Simulation summary

modified-fluorite ruthenium dioxide was studied in vdW-DF2, where its spin moment per Ru atom equals 0.00 Bohr magnetons.
9R-barium ruthenate was studied in vdW-DF2, where its spin moment per Ru atom equals 0.79 Bohr magnetons.
Within PBE+D3, B2 RuGa in Pm-3m is found to have a spin moment per Ru atom of 0.00 Bohr magnetons.
Ba4Ru3O10 in Cmce was studied in HSE06+D3, where its spin moment per Ru atom equals 1.21 Bohr magnetons. In experiments on Ba4Ru3O10 (Cmce), the ordered moment is 1 μB (for Ru, neutron powder diffraction).
K2NiF4-type distrontium ruthenate was studied in RPBE, where its spin moment per Ru atom equals 0.63 Bohr magnetons.